First-principles data

| Formula | Space group | measured | Theory | Remark | Result |
|---|---|---|---|---|---|
| Ba2Pb2P2O | I4/mmm | - | HSE06 | - | shear modulus (Hill average) 28.62 GPa; Young's modulus (Hill average) 72.18 GPa; elastic constant C11 109.2 GPa; elastic constant C12 27.15 GPa; elastic constant C13 22.86 GPa; elastic constant C33 90.91 GPa |
| Sn2Si3Ge3 | Pm | - | PBEsol | - | shear modulus (Hill average) 42.22 GPa; Young's modulus (Hill average) 104.7 GPa; highest zone-centre vibration of the computed cell 385.2 cm⁻¹; energy of mixing from SnGe3 and SnSi3 in the Pmn21 structure 10.72 meV/atom; Poisson's ratio (Hill average) 0.240; Vickers hardness (empirical estimate) 6.376 GPa |
| Cs2ZnO2 | Ibam | - | PBEsol | - | shear modulus (Hill average) 7.07 GPa; Young's modulus (Hill average) 19.48 GPa; Poisson's ratio (Hill average) 0.378; longitudinal speed of sound in a polycrystal 2.559 km/s; transverse speed of sound in a polycrystal 1.133 km/s |
| TiV | Imma | TiV (alloy, Im-3m): Debye temperature = 262 K (calorimetric, low-temperature specific heat) | PET-OMat-S (machine-learned potential) | - | shear modulus (Hill average) 32.12 GPa; Young's modulus (Hill average) 88.97 GPa; Poisson's ratio (Hill average) 0.385; longitudinal speed of sound in a polycrystal 5.666 km/s; transverse speed of sound in a polycrystal 2.451 km/s; elastic Debye temperature 331.8 K |
| Sc₃AlO₆ | P3̄m1 | - | SevenNet-l3i5 (machine-learned potential) | - | shear modulus (Hill average) 37.14 GPa; Young's modulus (Hill average) 103.3 GPa; elastic constant C11 232.4 GPa; elastic constant C12 206.4 GPa; elastic constant C13 78.72 GPa; elastic constant C33 244.2 GPa |
| Li₂NaAuO | P4/mmm | - | MACE-MPA-0 (machine-learned potential) | - | shear modulus (Hill average) 27.38 GPa; Young's modulus (Hill average) 68.68 GPa; elastic constant C11 80.73 GPa; elastic constant C12 51.03 GPa; elastic constant C13 20.60 GPa; elastic constant C33 78.35 GPa |
| In₃Ga₂AlSb₆ | P4̄m2 | - | PET-OMat-S (machine-learned potential) | - | shear modulus (Hill average) 21.46 GPa; Young's modulus (Hill average) 54.63 GPa; elastic constant C11 72.92 GPa; elastic constant C12 17.46 GPa; elastic constant C13 30.63 GPa; elastic constant C33 57.77 GPa |
| β-Ga2Se3 | Cc | Ga2Se3 (F-43m): Young's modulus = 60.5 GPa (Berkovich nanoindentation) | PBEsol | - | shear modulus (Hill average) 21.76 GPa; Young's modulus (Hill average) 53.40 GPa; Poisson's ratio (Hill average) 0.227; longitudinal speed of sound in a polycrystal 3.473 km/s; transverse speed of sound in a polycrystal 2.064 km/s |
| CdPbAs₂ | P4̄m2 | - | PET-OMAD-S (machine-learned potential) | - | shear modulus (Hill average) 17.48 GPa; Young's modulus (Hill average) 46.64 GPa; elastic constant C11 73.03 GPa; elastic constant C12 29.65 GPa; elastic constant C13 39.40 GPa; elastic constant C33 59.73 GPa |
| NaRbBi₂O₄ | C2 | - | SevenNet-0 (machine-learned potential) | - | shear modulus (Hill average) 10.16 GPa; Young's modulus (Hill average) 24.93 GPa; Poisson's ratio (Hill average) 0.227; longitudinal speed of sound in a polycrystal 2.278 km/s; transverse speed of sound in a polycrystal 1.354 km/s; elastic Debye temperature 159.0 K |
| Na₂H₄O₂BrI | Pmm2 | - | PBEsol | - | shear modulus (Hill average) 7.66 GPa; Young's modulus (Hill average) 20.16 GPa; highest zone-centre vibration of the computed cell 3387 cm⁻¹; Poisson's ratio (Hill average) 0.317; longitudinal speed of sound in a polycrystal 3.190 km/s; transverse speed of sound in a polycrystal 1.652 km/s |
| Al₃GaSb₂Bi₂ | Fmm2 | - | MACE-MPA-0 (machine-learned potential) | - | shear modulus (Hill average) 20.94 GPa; Young's modulus (Hill average) 55.11 GPa; highest zone-centre vibration of the computed cell 273.1 cm⁻¹; energy of mixing from Ga2SbBi and Al2SbBi in the P-4m2 structure -1.093 meV/atom; Poisson's ratio (Hill average) 0.316; longitudinal speed of sound in a polycrystal 3.808 km/s |
| Ga₂AlN₂P | P3m1 | - | MACE-MPA-0 (machine-learned potential) | - | shear modulus (Hill average) 55.23 GPa; Young's modulus (Hill average) 142.1 GPa; elastic constant C11 181.8 GPa; elastic constant C12 64.30 GPa; elastic constant C13 68.12 GPa; elastic constant C33 240.0 GPa |
| Y₃CoNi₂ | P4/mmm | - | MACE-MPA-0 (machine-learned potential) | - | shear modulus (Hill average) 34.86 GPa; Young's modulus (Hill average) 91.72 GPa; elastic constant C11 146.6 GPa; elastic constant C12 48.78 GPa; elastic constant C13 49.99 GPa; elastic constant C33 154.7 GPa |
| La₂CdSi | Pmmm | - | MACE-MPA-0 (machine-learned potential) | doubtful: it relaxed to a cell whose proportions differ from the given one's by over 8% | shear modulus (Hill average) 17.86 GPa; Young's modulus (Hill average) 48.11 GPa; elastic constant C11 74.64 GPa; elastic constant C12 59.15 GPa; elastic constant C13 38.34 GPa; elastic constant C33 62.21 GPa |
| AlHfZn4 | P6/mmm | - | PET-OMAD-S (machine-learned potential) | - | shear modulus (Hill average) 22.08 GPa; Young's modulus (Hill average) 61.45 GPa; elastic constant C11 160.2 GPa; elastic constant C12 62.05 GPa; elastic constant C13 60.81 GPa; elastic constant C33 163.4 GPa |
| Hf₃ZrC | Pm3̄m | - | LDA | - | shear modulus (Hill average) 66.36 GPa; Young's modulus (Hill average) 174.2 GPa; elastic constant C11 246.2 GPa; elastic constant C12 109.4 GPa; elastic constant C44 65.03 GPa; Poisson's ratio (Hill average) 0.313 |
| Cu₂Si | Immm | - | PET-OMAD-S (machine-learned potential) | - | shear modulus (Hill average) 37.95 GPa; Young's modulus (Hill average) 104.8 GPa; Poisson's ratio (Hill average) 0.381; longitudinal speed of sound in a polycrystal 5.221 km/s; transverse speed of sound in a polycrystal 2.289 km/s; elastic Debye temperature 337.4 K |
| CoNi₂Al | R3̄m | - | PET-OMat-S (machine-learned potential) | - | shear modulus (Hill average) 73.89 GPa; Young's modulus (Hill average) 193.3 GPa; elastic constant C11 273.1 GPa; elastic constant C12 119.3 GPa; elastic constant C13 94.08 GPa; elastic constant C33 357.9 GPa |
| Cu₂CdTiS₂Se₂ | Fmm2 | - | PET-OMat-S+D3(BJ) (machine-learned potential) | - | shear modulus (Hill average) 14.91 GPa; Young's modulus (Hill average) 41.91 GPa; Poisson's ratio (Hill average) 0.405; longitudinal speed of sound in a polycrystal 4.335 km/s; transverse speed of sound in a polycrystal 1.729 km/s; elastic Debye temperature 210.7 K |
| MgNb2O6 | Amm2 | - | PBEsol | - | shear modulus (Hill average) 17.05 GPa; Young's modulus (Hill average) 46.57 GPa; Poisson's ratio (Hill average) 0.366; longitudinal speed of sound in a polycrystal 4.933 km/s; transverse speed of sound in a polycrystal 2.268 km/s |
| In2Ga4PAs5 | Pmm2 | - | PET-MAD-S 1.6 (machine-learned potential) | - | shear modulus (Hill average) 35.95 GPa; Young's modulus (Hill average) 90.27 GPa; Poisson's ratio (Hill average) 0.255; Vickers hardness (empirical estimate) 5.429 GPa; longitudinal speed of sound in a polycrystal 4.571 km/s; transverse speed of sound in a polycrystal 2.620 km/s |
| Cs₅F₄Cl | C2/m | - | PET-MAD-S 1.6 (machine-learned potential) | - | shear modulus (Hill average) 9.13 GPa; Young's modulus (Hill average) 23.71 GPa; Poisson's ratio (Hill average) 0.298; longitudinal speed of sound in a polycrystal 2.713 km/s; transverse speed of sound in a polycrystal 1.456 km/s; elastic Debye temperature 155.9 K |
| Al₂BP₂As | I4̄m2 | - | PET-OMat-S (machine-learned potential) | - | shear modulus (Hill average) 52.59 GPa; Young's modulus (Hill average) 132.7 GPa; elastic constant C11 167.1 GPa; elastic constant C12 35.84 GPa; elastic constant C13 65.43 GPa; elastic constant C33 170.8 GPa |
| B₄NP₂As | R3m | - | PBEsol | - | shear modulus (Hill average) 99.07 GPa; Young's modulus (Hill average) 250.6 GPa; elastic constant C11 288.2 GPa; elastic constant C12 164.6 GPa; elastic constant C13 58.11 GPa; elastic constant C33 462.0 GPa |
| FrCdCl₃ | P6₃/mmc | - | PET-MAD-S 1.6 (machine-learned potential) | - | shear modulus (Hill average) 7.73 GPa; Young's modulus (Hill average) 20.25 GPa; elastic constant C11 31.45 GPa; elastic constant C12 12.74 GPa; elastic constant C13 7.39 GPa; elastic constant C33 42.11 GPa |
| RhNi₂Al₃ | P4/mmm | - | PET-OMat-S (machine-learned potential) | - | shear modulus (Hill average) 78.03 GPa; Young's modulus (Hill average) 202.7 GPa; elastic constant C11 237.3 GPa; elastic constant C12 124.9 GPa; elastic constant C13 142.9 GPa; elastic constant C33 212.9 GPa |
| AgCuZnGeTe₄ | I4̄ | - | MACE-MPA-0 (machine-learned potential) | - | shear modulus (Hill average) 13.51 GPa; Young's modulus (Hill average) 36.46 GPa; elastic constant C11 50.56 GPa; elastic constant C12 34.77 GPa; elastic constant C13 35.03 GPa; elastic constant C33 53.49 GPa |
| HfMo₃C₄ | Cmmm | - | PET-OMat-S (machine-learned potential) | - | shear modulus (Hill average) 150.4 GPa; Young's modulus (Hill average) 384.4 GPa; Poisson's ratio (Hill average) 0.278; longitudinal speed of sound in a polycrystal 7.056 km/s; transverse speed of sound in a polycrystal 3.914 km/s; elastic Debye temperature 585.9 K |
| KRbCrH5 | Pmmm | - | PBEsol | not the ground state | shear modulus (Hill average) 14.68 GPa; Young's modulus (Hill average) 35.82 GPa; highest zone-centre vibration of the computed cell 1536 cm⁻¹; largest spin moment on one atom 2.258 μB; energy of mixing from Rb2CrH5 and K2CrH5 in the P4/mmm structure -0.048 meV/atom; Poisson's ratio (Hill average) 0.220 |
| Sr2IrRuFe2Si4 | C222 | - | PET-OMat-S (machine-learned potential) | - | shear modulus (Hill average) 60.46 GPa; Young's modulus (Hill average) 140.7 GPa; Poisson's ratio (Hill average) 0.164; longitudinal speed of sound in a polycrystal 4.814 km/s; transverse speed of sound in a polycrystal 3.052 km/s; elastic Debye temperature 383.4 K |
| Rb₂PdF₃Cl | Amm2 | - | PET-MAD-S 1.6 (machine-learned potential) | - | shear modulus (Hill average) 10.14 GPa; Young's modulus (Hill average) 26.23 GPa; Poisson's ratio (Hill average) 0.293; longitudinal speed of sound in a polycrystal 2.963 km/s; transverse speed of sound in a polycrystal 1.602 km/s; elastic Debye temperature 189.4 K |